- AgCuHgGeSe4 (I-4, tetragonal): r2SCAN+rVV10 theoretical band-gap energy 0.0 eV
- zinc-blende HgSe (F-43m, cubic), holes: HSE06 with spin–orbit coupling Seebeck coefficient (1e+18 cm⁻³ doping, 300 K) -41 μV K⁻¹, Seebeck coefficient (1e+19 cm⁻³ doping, 300 K) 140 μV K⁻¹, Seebeck coefficient (1e+20 cm⁻³ doping, 300 K) 108 μV K⁻¹, Seebeck coefficient (1e+21 cm⁻³ doping, 300 K) 41 μV K⁻¹
- Ag3(AsO4)2 (P21/c, monoclinic), at a temperature of 300 K: DFT (r2SCAN) phonon thermal conductivity along the a axis 1.6 W m⁻¹ K⁻¹, κL,b 1.4 W m⁻¹ K⁻¹, c-axis lattice thermal conductivity 1.8 W m⁻¹ K⁻¹
- ordered Mg0.25Cd0.75Te (I-42m, tetragonal), electrons in the conduction band: r2SCAN with spin–orbit coupling Seebeck coefficient (1e+18 cm⁻³ doping, 300 K) -233 μV K⁻¹, Seebeck coefficient (1e+19 cm⁻³ doping, 300 K) -82 μV K⁻¹, Seebeck coefficient (1e+20 cm⁻³ doping, 300 K) -23 μV K⁻¹
- D1a MoNi4: DFT (r2SCAN) plasma frequency 3.3 eV, rms Fermi velocity 0.20 ×10⁶ m/s, total DOS at the Fermi level (both spins) 1.19 per eV per atom, electron-phonon coupling parameter λep 0.31, electron–phonon transport coupling constant λtr 0.35, λtr-weighted median phonon energy 23 meV
- hexagonal C40 TiSi2: DFT (r2SCAN) plasma frequency 5.0 eV, rms Fermi velocity 0.59 ×10⁶ m/s, total DOS at the Fermi level (both spins) 0.39 per eV per atom, electron-phonon coupling parameter λep 0.34, electron–phonon transport coupling constant λtr 0.34, λtr-weighted median phonon energy 33 meV; vs measured: TiSi2 (Fddd): plasma energy 4.2 eV (Drude fit to optical constants)
- LaAgSe2 (P21/c): r2SCAN+rVV10 vibrational contribution to the free energy at 50 K 20 meV per atom, vibrational contribution to the free energy at 100 K 14 meV per atom, vibrational contribution to the free energy at 200 K -14 meV per atom, vibrational contribution to the free energy at 298 K -52 meV per atom, vibrational contribution to the free energy at 600 K -216 meV per atom, vibrational contribution to the free energy at 1000 K -492 meV per atom
- Ca2LaSbO6 (Pc): DFT (r2SCAN) (remark: signs depend on the cell's orientation) linear electro-optic coefficient r23 -1.84 pm/V, linear electro-optic coefficient r51 1.72 pm/V, linear electro-optic coefficient r42 -1.65 pm/V, linear electro-optic coefficient r13 1.50 pm/V, linear electro-optic coefficient r11 -1.42 pm/V, linear electro-optic coefficient r31 1.36 pm/V